| formula | space group | case | experiment | theory | remark | result |
|---|---|---|---|---|---|---|
| Ti3V2Si3 | P6_3/mcm, No. 193 | -3% biaxial strain in the (10-10) plane, other dimensions held | - | PBE | - | electronic DOS in a window of about ±0.4 eV centered on the Fermi energy 0.623 states/eV per atom |
| W2CoPtP2 | Pmn2_1, No. 31 | -0.5% biaxial strain in the (001) plane | - | PBE | - | electronic DOS in a window of about ±0.4 eV centered on the Fermi energy 0.611 states/eV per atom; energy difference ΔE with respect to the unstrained lattice 0.868 meV/atom; avg. in-plane stress (+ = tension) -1.965 GPa |
| SnIn | C2/m, No. 12 | - | - | vdW-DF2 | doubtful: the k-mesh, or the interpolation on it, may be too coarse | electronic DOS in a window of about ±0.4 eV centered on the Fermi energy 0.581 states/eV per atom |
| La2YTi3O9 | P4/mmm, No. 123 | on the lattice of La2YAl3O9 | - | PBE | - | electronic DOS in a window of about ±0.4 eV centered on the Fermi energy 0.349 states/eV per atom |
| ordered ReS0.5Se1.5 | P-3m1, No. 164 | - | - | LDA | - | electronic DOS in a window of about ±0.4 eV centered on the Fermi energy 0.660 states/eV per atom |
| Ta5V5N12 | P321, No. 150 | - | - | PBE | - | electronic DOS in a window of about ±0.4 eV centered on the Fermi energy 0.324 states/eV per atom; DOS spin polarization near E_F 55.69 %; largest atomic spin magnetic moment 0.946 μB |
| Be5Fe2Al4 | C2/m, No. 12 | -3.6% biaxial strain in the (001) plane | - | MS2 | - | electronic DOS in a window of about ±0.4 eV centered on the Fermi energy 0.361 states/eV per atom |
| Ta5NbC6 | Pmmm, No. 47 | -3% biaxial strain in the (001) plane | - | PBE | - | electronic DOS in a window of about ±0.4 eV centered on the Fermi energy 0.301 states/eV per atom; energy difference ΔE with respect to the unstrained lattice 46.92 meV/atom; avg. in-plane stress (+ = tension) -23.24 GPa |
| W3VS8 | Pmm2, No. 25 | +1.2% shear strain between [001] and [100] | - | r²SCAN+rVV10 | - | electronic DOS in a window of about ±0.4 eV centered on the Fermi energy 0.221 states/eV per atom |
| Ta2CN | Cm, No. 8 | - | - | PBEsol | - | electronic DOS in a window of about ±0.4 eV centered on the Fermi energy 0.496 states/eV per atom; energy relative to the Imm2 ordering with 62% unlike pairs -1.398 meV/atom |
| TiV2NbO8 | Cmm2, No. 35 | -1% uniaxial strain along [001] | - | PBE | - | electronic DOS in a window of about ±0.4 eV centered on the Fermi energy 0.363 states/eV per atom; DOS spin polarization near E_F 89.26 %; largest atomic spin magnetic moment 1.366 μB |
| TiHf2NbO8 | Cmm2, No. 35 | - | - | TPSS | - | electronic DOS in a window of about ±0.4 eV centered on the Fermi energy 0.323 states/eV per atom; DOS spin polarization near E_F 64.71 %; largest atomic spin magnetic moment 0.552 μB |
| InGe2TaTe8 | Cm, No. 8 | - | - | PBE+D3(BJ) | - | electronic DOS in a window of about ±0.4 eV centered on the Fermi energy 0.330 states/eV per atom |
| ZrTiGe2Si2 | P2, No. 3 | +1% biaxial strain in the (001) plane | - | PBE | - | electronic DOS in a window of about ±0.4 eV centered on the Fermi energy 0.383 states/eV per atom; energy difference ΔE with respect to the unstrained lattice 2.377 meV/atom; avg. in-plane stress (+ = tension) 2.393 GPa |
| NbMo2N3 | P-3m1, No. 164 | - | - | BLYP | - | electronic DOS in a window of about ±0.4 eV centered on the Fermi energy 0.438 states/eV per atom |
| thiospinel CuTi2S4 | Fd-3m, No. 227 | -1% biaxial strain in the (001) plane | - | GFN1-xTB (tight binding) | - | electronic DOS in a window of about ±0.4 eV centered on the Fermi energy 1.007 states/eV per atom; energy difference ΔE with respect to the unstrained lattice 1.045 meV/atom; avg. in-plane stress (+ = tension) -1.053 GPa |
| BaMnZn2 | P4/mmm, No. 123 | no spin | - | WC | - | electronic DOS in a window of about ±0.4 eV centered on the Fermi energy 1.581 states/eV per atom |
| Ti4PtNi3Si4 | Pm, No. 6 | -1.2% biaxial strain in the (001) plane | - | vdW-DF-cx | doubtful: the average over energy may be far from the value at the Fermi level itself, and can even change the other way | electronic DOS in a window of about ±0.4 eV centered on the Fermi energy 0.495 states/eV per atom |
| Ga6PNAs3Sb | Cm, No. 8 | +1% biaxial strain in the (010) plane | - | PBE | - | electronic DOS in a window of about ±0.4 eV centered on the Fermi energy 0.092 states/eV per atom; energy difference ΔE with respect to the unstrained lattice 1.931 meV/atom; avg. in-plane stress (+ = tension) 1.331 GPa |
| Bi | C2/m | - | - | PBE | - | electronic DOS in a window of about ±0.4 eV centered on the Fermi energy 0.539 states/eV per atom |
| Hf3ZrTi2N6 | P-1, No. 2 | -1.6% biaxial strain in the (001) plane | - | r²SCAN | - | electronic DOS in a window of about ±0.4 eV centered on the Fermi energy 0.350 states/eV per atom; energy difference ΔE with respect to the unstrained lattice 9.080 meV/atom; avg. in-plane stress (+ = tension) -8.402 GPa |
| Zr2TiMoS8 | P2/m, No. 10 | on the lattice of Zr2TiMoSe8 | - | rev-vdW-DF2 | - | electronic DOS in a window of about ±0.4 eV centered on the Fermi energy 0.413 states/eV per atom; DOS spin polarization near E_F 20.21 %; largest atomic spin magnetic moment 0.783 μB |
| CaLaAuSi3 | Amm2, No. 38 | on the lattice of BaLaAuSi3 | - | LDA | doubtful | electronic DOS in a window of about ±0.4 eV centered on the Fermi energy 0.432 states/eV per atom |
| Ta5Ti2C6Si | R3m, No. 160 | on the lattice of Ta5V2C6Si | - | r²SCAN | - | electronic DOS in a window of about ±0.4 eV centered on the Fermi energy 0.381 states/eV per atom |
| MnB2 | P6/mmm | - | ordered moment = 2.6 μB (powder, for Mn, neutron diffraction) | LDA | - | electronic DOS in a window of about ±0.4 eV centered on the Fermi energy 0.235 states/eV per atom; largest atomic spin magnetic moment 2.419 μB |
| MoReS2Te2 | Imm2, No. 44 | +2.4% biaxial strain in the (001) plane | - | PBEsol | doubtful: the average over energy may be far from the value at the Fermi level itself, and can even change the other way | electronic DOS in a window of about ±0.4 eV centered on the Fermi energy 0.419 states/eV per atom |
| HfTa3Se8 | I-42m, No. 121 | - | - | PBEsol | doubtful | electronic DOS in a window of about ±0.4 eV centered on the Fermi energy 0.787 states/eV per atom |
| ZrSiGe2 | P-4m2 | - | - | PBEsol | - | electronic DOS in a window of about ±0.4 eV centered on the Fermi energy 0.591 states/eV per atom |
| ScMn6Sn4Ge2 | P6/mmm, No. 191 | - | - | PBEsol | - | electronic DOS in a window of about ±0.4 eV centered on the Fermi energy 0.577 states/eV per atom; DOS spin polarization near E_F -9.77 %; largest atomic spin magnetic moment 2.163 μB |
| Li9Ge4 | P6_3/mmc, No. 194 | +1.12% shear strain between [1-100] and [11-20] | - | PBEsol | - | electronic DOS in a window of about ±0.4 eV centered on the Fermi energy 0.203 states/eV per atom |
| MnFeNi2 | Imm2, No. 44 | +1% biaxial strain in the (100) plane | - | PBEsol | - | electronic DOS in a window of about ±0.4 eV centered on the Fermi energy 1.373 states/eV per atom; largest atomic spin magnetic moment 2.357 μB; energy difference ΔE with respect to the unstrained lattice 1.648 meV/atom; avg. in-plane stress (+ = tension) 2.376 GPa |
| Fe9PtNi2 | P4/mmm, No. 123 | - | - | PBEsol | - | electronic DOS in a window of about ±0.4 eV centered on the Fermi energy 1.038 states/eV per atom; DOS spin polarization near E_F -44.34 %; largest atomic spin magnetic moment 2.678 μB |